First-principles data

Formula; Space group; System; Functional; Remark; Result; measured
orthorhombic Ca2Sc2O5; Ima2, No. 46; -; DFT (PBE); -; "density 3.326 g/cm³; mean distance to the nearest neighbour 2.072 Å; lattice constant a 14.92 Å; lattice constant b 5.853 Å; lattice constant c 5.719 Å; mean distance from the Sc site to its first shell of neighbours 2.067 Å"; -
Zn3SSeTe; P3m1; -; PET-OMat-S (machine-learned potential); without LO-TO splitting; highest zone-center phonon 307 cm⁻¹; -
tetragonal TaVSe5; I4mm, No. 107; at 0.5 GPa; DFT (PBEsol); -; computed band gap 0.00 eV; -
rhombohedral Sc4InAl2N7; R3m, No. 160; uniaxial strain ε = +1.5% along [1-100]; DFT-LDA; -; computed band gap 0.70 eV; -
trigonal ZnS; P3m1, No. 156; uniaxial strain ε = +2.4% along [1-100]; Stillinger-Weber (force field); -; "energy relative to the unstrained cell 2.071 meV/atom; uniaxial stress, positive in tension 1.436 GPa"; -
tetragonal ordered Ga0.6Al0.4As; I-4m2, No. 119; -; DFT (PBE); without LO-TO splitting; highest zone-center phonon 373 cm⁻¹; -
cubic YMnS3; Pm-3m, No. 221; -; DFT (PBE); -; magnetic moment 0.74 μB per atom; -
tetragonal TiS2; I-42d, No. 122; at 0.5 GPa; GFN1-xTB (tight binding); doubtful: it relaxed to a cell whose proportions differ from the given one's by over 8%; volume 21.4 Å³ per atom; TiS2 (C2/m) at ambient pressure: volume = 39.12 Å³/atom (diffraction)